First-principles data

zinc-blende scandium nitride [F-43m, cubic] was studied in HSE06 hybrid DFT, where its volume per atom equals 14.4 Å3/atom. Experiment gives ScN (Fm-3m) a volume of 11.39 Å³/atom (diffraction).

nickel chromate [Cmcm, orthorhombic] was studied in r2SCAN meta-GGA, where its volume per atom equals 11.3 Å3/atom. Measurements on it find a volume of 11.51 Å³/atom (diffraction).

TlGeO3 [Pm-3m, cubic] was studied in r²SCAN+rVV10, where its volume per atom equals 10.9 Å3/atom.

Ni17BeGe6 [P4/nmm] was studied in r2SCAN meta-GGA, where its volume per atom equals 10.9 Å3/atom.

Within r2SCAN meta-GGA, Ba2Ta6Nb9O32 [R-3] is found to have a volume per atom of 12.8 Å3/atom.

ordered Cs0.5Li0.5BeI2Br [P1, triclinic] was studied in r²SCAN+rVV10, where its volume per atom equals 33.1 Å3/atom.

RhBO3 [P6_3/m, hexagonal] was studied in r2SCAN meta-GGA, where its volume per atom equals 10.3 Å3/atom.

Zr2BeBN [R-3m, rhombohedral] was studied in r2SCAN meta-GGA, where its volume per atom equals 11.7 Å3/atom.

Within r2SCAN meta-GGA, CaAl4As4 [P-3m1] is found to have a volume per atom of 23.2 Å3/atom.

Within r2SCAN meta-GGA, YNi4As2 [P42/mnm] is found to have a volume per atom of 13.8 Å3/atom.

Within optB86b-vdW, titanium difluoride [P6_3/mmc, hexagonal] is found to have a volume per atom of 11.6 Å3/atom. Measurements on TiF2 (Fm-3m) find a volume of 11.42 Å³/atom (diffraction).

VRuIr6 [Pm-3m, cubic] was studied in r2SCAN meta-GGA, where its volume per atom equals 13.9 Å3/atom.

CaFe2O4-type calcium gallate was studied in HSE06 hybrid DFT, where its volume per atom equals 10.3 Å3/atom. As measured, CaGa2O4 (P21/c) has a volume of 13.29 Å³/atom (diffraction).

BaAlGe [P-6m2, hexagonal] was studied in r2SCAN meta-GGA, where its volume per atom equals 28.5 Å3/atom.

Ag4CuI5 [P-1, triclinic] was studied in r²SCAN+rVV10, where its volume per atom equals 31.0 Å3/atom.

HgGe5Si2SbAs [Imm2, orthorhombic] was studied in r2SCAN meta-GGA, where its volume per atom equals 24.3 Å3/atom.